Simulation summary

face-centered cubic Cu | LDA | average volume per atom: 10.9 Å³ per atom; vs observed: volume 11.81 Å³/atom (diffraction)